Computed values

| Crystal | Space group | Functional | Volume per atom [Å3/atom] | experiment |
|---|---|---|---|---|
| VInCu₂Se₄ | Ama2 | r2SCAN | 24.8 | - |
| In₂Au₂Sr | Pnma | r2SCAN | 24.8 | volume = 24.10 Å³/atom (273 K, diffraction) |
| Pd₂IrV | Ama2 | r2SCAN | 14.2 | - |
| EuGeB₂O₆ | R3̄ | r2SCAN | 10.8 | - |
| Cu₂BaSe₃ | P2₁/m | r2SCAN | 23.8 | - |
| TaTe2 | Pnma | r²SCAN+rVV10 | 26.8 | TaTe2 (C2/m): volume = 26.32 Å³/atom (diffraction) |
| Mg₅BaAs₄ | P3̄m1 | r2SCAN | 24.0 | - |
| Fe₂NaKBr₆ | C2/c | r²SCAN+U+rVV10 | 30.5 | - |